Calculated properties

| crystal | space group | case | method | remark | resistivity ρ at 300 K [μΩ-cm] | measured |
|---|---|---|---|---|---|---|
| Nb2Si | P-3m1, trigonal | - | r²SCAN | - | 17.0 | - |
| AlB2-type YB2 | P6/mmm | - | r²SCAN | - | 14.7 | resistivity = 39 μΩ cm (300 K) |
| C15 V2Ta | Fd-3m, cubic | - | GGA-PBEsol | - | 86.8 | - |
| Na | Im-3m | - | r²SCAN | - | 3.0 | resistivity = 4.2 μΩ cm (bcc, 273 K) |
| CsCl-type RuZr | - | external pressure of 4 GPa | GGA-PBEsol | - | 6.0 | - |
| body-centered cubic Nb | - | - | GGA-PBEsol | doubtful | 16.3 | resistivity = 13 μΩ cm (bcc, 293 K) |
| rock-salt YSe | Fm-3m, cubic | - | GGA-PBEsol | doubtful | 30.1 | - |
| rock-salt ZrN | - | - | GGA-PBEsol | - | 11.3 | resistivity = 21 μΩ cm (fcc) |
| GaCuNi | P3m1, trigonal | - | GGA-PBEsol | - | 9.1 | - |
| VZrN | P4/nmm, tetragonal | at the lattice parameters of TaVN | GGA-PBEsol | - | 14.7 | - |
| rock-salt ScP | Fm-3m | - | r²SCAN | - | 15.9 | - |
| TiW3Al2C2 | P3m1 | - | GGA-PBEsol | - | 29.9 | - |
| NbTiCN | I4_1md, tetragonal | - | GGA-PBEsol | - | 19.5 | - |
| HfNbN2 | P-6m2 | - | GGA-PBEsol | doubtful | 31.8 | - |
| ZrTaSi | Ima2 | - | GGA-PBEsol | - | 26.4 | - |
| ε-Ti2N | P42/mnm | +3.6% biaxial strain in the (001) plane | GGA-PBEsol | - | 29.1 | - |